DFT results

At the WC level, PbCdTi₂ (space group Pmmm) (+1.5% biaxial strain in the (001) plane) shows a D(E) averaged from about 0.2 eV below to about 0.2 eV above EF of 0.849 states/eV per atom, a mean Fermi velocity ⟨vF⟩ of 3.148 10⁵ m/s, a strain-induced change in total energy of 4.822 meV per atom and a mean in-plane normal stress in the tension-positive convention of 2.636 GPa.
At the r²SCAN level, WC-type NbN shows a D(E) averaged from about 0.2 eV below to about 0.2 eV above EF of 0.085 states/eV per atom.
At the GGA-PBEsol level, C40 VSi₂ shows a D(E) averaged from about 0.2 eV below to about 0.2 eV above EF of 0.584 states/eV per atom and a relative energy E_rel (reference: P6222 structure) of 0.00 meV per atom.
According to GGA-PBE, Ti₂ZrHf₂N₅ (space group I4/mmm) (+1.5% biaxial strain in the (001) plane, other dimensions held) has a D(E) averaged from about 0.2 eV below to about 0.2 eV above EF of 0.419 states/eV per atom.
At the BLYP level, Si₇C₃ (space group R3m) (-0.75% biaxial strain in the (0001) plane) shows a D(E) averaged from about 0.2 eV below to about 0.2 eV above EF of 0.153 states/eV per atom and a mean in-plane normal stress in the tension-positive convention of -1.519 GPa.
According to GGA-PBE, Al₂CuRh (space group P4mm) (-1% biaxial strain in the (001) plane) has a D(E) averaged from about 0.2 eV below to about 0.2 eV above EF of 0.424 states/eV per atom, a mean Fermi velocity ⟨vF⟩ of 4.828 10⁵ m/s and a strain-induced change in total energy of 2.094 meV per atom.
At the r²SCAN level, VNb₃CN₃ (space group Pmm2) shows a D(E) averaged from about 0.2 eV below to about 0.2 eV above EF of 0.532 states/eV per atom.
According to WC, Co₄Ru₂MoW (space group Amm2) (+2% biaxial strain in the (001) plane) has a D(E) averaged from about 0.2 eV below to about 0.2 eV above EF of 0.847 states/eV per atom.
According to LDA, Ni₃FeB₂ (space group Fmm2) has a D(E) averaged from about 0.2 eV below to about 0.2 eV above EF of 0.822 states/eV per atom, a spin polarization near EF of -27.81 % and a highest spin moment of any atom of 1.639 μB.
According to r²SCAN, AuLa (space group Cmcm) (at 2 GPa) has a D(E) averaged from about 0.2 eV below to about 0.2 eV above EF of 0.646 states/eV per atom and a mean Fermi velocity ⟨vF⟩ of 4.888 10⁵ m/s.
At the RPBE level, MoSnTe₄ (space group P-6m2) shows a D(E) averaged from about 0.2 eV below to about 0.2 eV above EF of 0.386 states/eV per atom.
At the RPBE level, In₂Fe₄NbTa (space group R-3m) (+2.4% biaxial strain in the (0001) plane) (remark: doubtful) shows a D(E) averaged from about 0.2 eV below to about 0.2 eV above EF of 0.203 states/eV per atom.
At the GGA-PBE level, AgAl (space group C2/m) shows a D(E) averaged from about 0.2 eV below to about 0.2 eV above EF of 0.373 states/eV per atom and a mean Fermi velocity ⟨vF⟩ of 9.295 10⁵ m/s.
At the r²SCAN level, beta-FeB (space group Pnma) (spins ferromagnetic) shows a D(E) averaged from about 0.2 eV below to about 0.2 eV above EF of 0.568 states/eV per atom, a spin polarization near EF of -42.81 % and a highest spin moment of any atom of 2.088 μB. In the lab, FeB (Pnma) shows an ordered moment of 1.1 μB (for Fe, 4 K, magnetisation).
At the GGA-PBEsol level, Zr₂Hf₃N₅ (space group R-3m) shows a D(E) averaged from about 0.2 eV below to about 0.2 eV above EF of 0.327 states/eV per atom.
At the r²SCAN+rVV10 level, ZrVN2 (space group P-6m2) (on the lattice of ZrTiN2) shows a D(E) averaged from about 0.2 eV below to about 0.2 eV above EF of 0.636 states/eV per atom.
At the GGA-PBE level, Ag₂Sc (space group I4/mmm) shows a D(E) averaged from about 0.2 eV below to about 0.2 eV above EF of 0.414 states/eV per atom and a mean Fermi velocity ⟨vF⟩ of 5.064 10⁵ m/s.
At the WC level, RuSnBa₂O₆ (space group P4/mmm) shows a D(E) averaged from about 0.2 eV below to about 0.2 eV above EF of 0.341 states/eV per atom and a spin polarization near EF of -17.18 %.
According to SCAN, HfTa2NbN4 (space group P3m1) has a D(E) averaged from about 0.2 eV below to about 0.2 eV above EF of 0.389 states/eV per atom.
According to r²SCAN, NbFeBa₂O₆ (space group P4/mmm) has a D(E) averaged from about 0.2 eV below to about 0.2 eV above EF of 0.139 states/eV per atom, a spin polarization near EF of -57.46 % and a highest spin moment of any atom of 3.993 μB.
According to WC, rock-salt TiN (space group Fm-3m) (+1.5% uniaxial strain along [110], other dimensions held) has a D(E) averaged from about 0.2 eV below to about 0.2 eV above EF of 0.413 states/eV per atom and a mean Fermi velocity ⟨vF⟩ of 7.153 10⁵ m/s.
At the r²SCAN level, GeCPb6 (space group Cm) shows a D(E) averaged from about 0.2 eV below to about 0.2 eV above EF of 0.415 states/eV per atom.
At the GGA-PBE level, HfTiN2 (space group P4/nmm) shows a D(E) averaged from about 0.2 eV below to about 0.2 eV above EF of 0.398 states/eV per atom, a Voigt–Reuss–Hill shear modulus of 160.3 GPa, a Young's modulus (Voigt–Reuss–Hill average) of 396.7 GPa, a second-order elastic constant C11 of 472.8 GPa, a second-order elastic constant C12 of 205.4 GPa and a second-order elastic constant C13 of 104.5 GPa.
According to SCAN, NiHfSi₄ (space group R-3m) has a D(E) averaged from about 0.2 eV below to about 0.2 eV above EF of 0.304 states/eV per atom.
At the r²SCAN level, Fe₆CoMn (space group Pmm2) shows a D(E) averaged from about 0.2 eV below to about 0.2 eV above EF of 1.144 states/eV per atom.
At the r²SCAN level, Cs2PbBrI5 (space group I4mm) (remark: doubtful) shows a D(E) averaged from about 0.2 eV below to about 0.2 eV above EF of 0.210 states/eV per atom.
According to GGA-PBE, Cr₂WTiC₂ (space group P4mm) has a D(E) averaged from about 0.2 eV below to about 0.2 eV above EF of 0.600 states/eV per atom.
At the WC level, MoHfCN (space group P3m1) shows a D(E) averaged from about 0.2 eV below to about 0.2 eV above EF of 0.369 states/eV per atom and a mean Fermi velocity ⟨vF⟩ of 3.825 10⁵ m/s.
According to GGA-PBE, NiAl2 (space group P-3m1) has a D(E) averaged from about 0.2 eV below to about 0.2 eV above EF of 0.427 states/eV per atom.
According to r²SCAN, PtNiCu2Al4 (space group Pmmm) has a D(E) averaged from about 0.2 eV below to about 0.2 eV above EF of 0.225 states/eV per atom.
According to GGA-PBEsol, Al₇Ga (space group Cmmm) (-1% uniaxial strain along [010]) has a D(E) averaged from about 0.2 eV below to about 0.2 eV above EF of 0.419 states/eV per atom.
At the GGA-PBE level, CuMgPI (space group P4/mmm) shows a D(E) averaged from about 0.2 eV below to about 0.2 eV above EF of 0.617 states/eV per atom and a mean Fermi velocity ⟨vF⟩ of 4.203 10⁵ m/s.